{"formula": "Hf2NTe", "sg": "Pmm2", "xc": "MACE-MPA-0 (machine-learned potential)", "remark": "doubtful: it relaxed to a cell whose proportions differ from the given one's by over 8%", "bulk modulus [GPa]": 132}
{"formula": "Cd4Hg2S3Se3", "sg": "P3m1", "xc": "r2SCAN meta-GGA", "volume [Å³/atom]": 27.4}
{"formula": "CrNbTaN₃", "sg": "Imm2", "xc": "optB88-vdW", "remark": "doubtful: it includes the strain energy of another functional's geometry", "energy of formation [eV/atom]": -1.15}
{"formula": "Sn₃Cu₂Au₆Pd", "sg": "P3̄m1", "case": "at p = 6 GPa", "xc": "r2SCAN meta-GGA", "density of states within about 0.4 eV of the Fermi level [states/eV per atom]": 0.257}
{"formula": "Re₂AuCuO₈", "sg": "I4̄", "xc": "GGA-PBEsol", "volume [Å³/atom]": 12.9}
{"formula": "ZrWS₂Te₂", "sg": "P6̄m2", "case": "same cell size and shape as WMoS₂Te₂", "xc": "rVV10", "density of states within about 0.2 eV of the Fermi level [states/eV per atom]": 0.621, "elastic constant C11 [GPa]": 83.05, "elastic constant C12 [GPa]": 83.59, "elastic constant C13 [GPa]": 37.57, "elastic constant C33 [GPa]": 112.8, "elastic constant C44 [GPa]": 26.34}
{"formula": "ordered SnZr₀.₅Ti₀.₅O₃", "sg": "I4mm", "xc": "GGA-PBEsol", "calculated smallest direct gap [eV]": 2.240}
{"formula": "InSc₂N₃", "sg": "Immm", "case": "-3.6% strain along the [100] axis, no transverse cell relaxation", "xc": "GGA-PBE", "static permittivity": 43.1}
{"formula": "Pd₄Pt", "sg": "R3̄m", "case": "+2% uniaxial strain parallel to [0001]", "xc": "AM05", "density of states within about 0.2 eV of the Fermi level [states/eV per atom]": 1.991}
{"formula": "Al₃Cr", "sg": "Pm3̄m", "xc": "GGA-PBE", "density of states within about 0.2 eV of the Fermi level [states/eV per atom]": 0.362, "mean Fermi velocity [10⁵ m/s]": 5.772, "spin polarisation near the Fermi level [%]": -3.24, "largest spin moment on one atom [μB]": 2.352}
{"formula": "LaSmCuO4", "sg": "I4mm", "xc": "GGA-PBE", "density of states within about 0.2 eV of the Fermi level [states/eV per atom]": 0.766, "spin polarisation near the Fermi level [%]": 87.60, "largest spin moment on one atom [μB]": 4.919}
{"formula": "cubic PbTiO3", "sg": "Pm-3m", "case": "started as Pm-3m", "measured": "PbTiO3 (P4mm): formation enthalpy = -1195 kJ/mol, or -2.4765 eV/atom (298 K)", "xc": "r2SCAN meta-GGA", "energy of formation [eV/atom]": -2.52}
{"formula": "ordered Sn₀.₁₂₅Si₀.₈₇₅C", "sg": "Pm", "xc": "r2SCAN meta-GGA", "hole mass (harmonic mean over directions) [m_e]": 0.647}
{"formula": "ZrAl₂PbO₆", "sg": "R32", "case": "same cell size and shape as BaAl₂ZrO₆", "xc": "GGA-PBE", "mean distance to the nearest neighbour [Å]": 2.014, "mean distance from the Pb site to its 12 nearest neighbours [Å]": 2.743}
{"formula": "dicobalt phosphide (Co₂P)", "sg": "Fm3̄m", "case": "same cell size and shape as Rh₂P", "xc": "GGA-PBE", "remark": "without LO-TO splitting", "top optical phonon [cm-1]": 244}
{"formula": "ZnMn₆GeC₂", "sg": "P4/mmm", "xc": "GGA-PBE", "net moment [μB/atom]": 0.77}
{"formula": "strontium zirconium trioxide (SrZrO₃)", "sg": "Imma", "measured": "SrZrO3 (Pnma): volume = 13.79 Å³/atom (diffraction)", "xc": "vdW-DF", "volume [Å³/atom]": 14.7}
{"formula": "HfNiGe2Si2", "sg": "F222", "xc": "RPBE", "density of states within about 0.2 eV of the Fermi level [states/eV per atom]": 0.568}
{"formula": "moissanite-6H (carborundum)", "case": "input structure: variant 2 in space group P63mc", "measured": "formation enthalpy = -65.2 kJ/mol (6H, 298 K)", "xc": "GGA-PBEsol", "remark": "doubtful: it includes the strain energy of another functional's geometry", "energy of formation [eV/atom]": -0.27}
{"formula": "magnesium indium selenide (MgIn₂Se₄)", "sg": "I4̄2d", "xc": "DFT-LDA", "volume [Å³/atom]": 25.1}
{"formula": "WTaVC₃", "sg": "P3m1", "xc": "r2SCAN meta-GGA", "density of states at the Fermi level [states/eV per atom]": 0.461}
{"formula": "TaHfCSi", "sg": "R3m", "xc": "GGA-PBE", "energy of formation [eV/atom]": -0.56}
{"formula": "Na2MgGeO4", "sg": "C2/m", "case": "-1.5% biaxial strain in the (001) plane", "xc": "GGA-PBEsol", "longest distance from Ge to its first shell of neighbours [Å]": 1.976, "strain normal to the (001) plane [%]": 0.662}
{"formula": "InAuTe₂", "sg": "P3m1", "xc": "GGA-PBEsol", "density of states within about 0.2 eV of the Fermi level [states/eV per atom]": 0.242}
{"formula": "Mo₂WTaS₈", "sg": "Imm2", "xc": "optB88-vdW", "density of states within about 0.4 eV of the Fermi level [states/eV per atom]": 0.215}
{"formula": "SnTiPb₂O₆", "sg": "P4/mmm", "xc": "GGA-PBE", "remark": "doubtful", "mean electron mass [m_e]": 0.76}
{"formula": "Ti4VCrC4", "sg": "C2/m", "xc": "SevenNet-0 (machine-learned potential)", "remark": "without LO-TO splitting", "top optical phonon [cm-1]": 672}
{"formula": "RuPbO₄", "sg": "Cmmm", "xc": "AM05", "net moment [μB/atom]": 0.00}
{"formula": "Na2TaNbO6", "sg": "R-3", "xc": "SevenNet-l3i5 (machine-learned potential)", "energy of formation [eV/atom]": -2.53}
{"formula": "AgCo₃", "sg": "Imm2", "xc": "EAM (force field)", "shear modulus (Hill average) [GPa]": 37.21, "Young's modulus (Hill average) [GPa]": 103.2, "Poisson's ratio (Hill average)": 0.386, "longitudinal speed of sound in a polycrystal [km/s]": 4.669, "transverse speed of sound in a polycrystal [km/s]": 2.009, "elastic Debye temperature [K]": 288.8}
{"formula": "InAl₂Ga₃N₆", "sg": "P31m", "xc": "PET-OMat-S (machine-learned potential)", "elastic constant C44 [GPa]": 91.03, "Poisson's ratio (Hill average)": 0.242, "Vickers hardness (empirical estimate) [GPa]": 15.62, "longitudinal speed of sound in a polycrystal [km/s]": 7.541, "transverse speed of sound in a polycrystal [km/s]": 4.400, "elastic Debye temperature [K]": 635.3}
{"formula": "NaNCO", "sg": "R3m", "case": "+2.4% uniaxial strain along [0001]", "measured": "unstrained NaNCO (R3m): volume = 13.93 Å³/atom (diffraction)", "xc": "GGA-PBE", "volume [Å³/atom]": 15.0}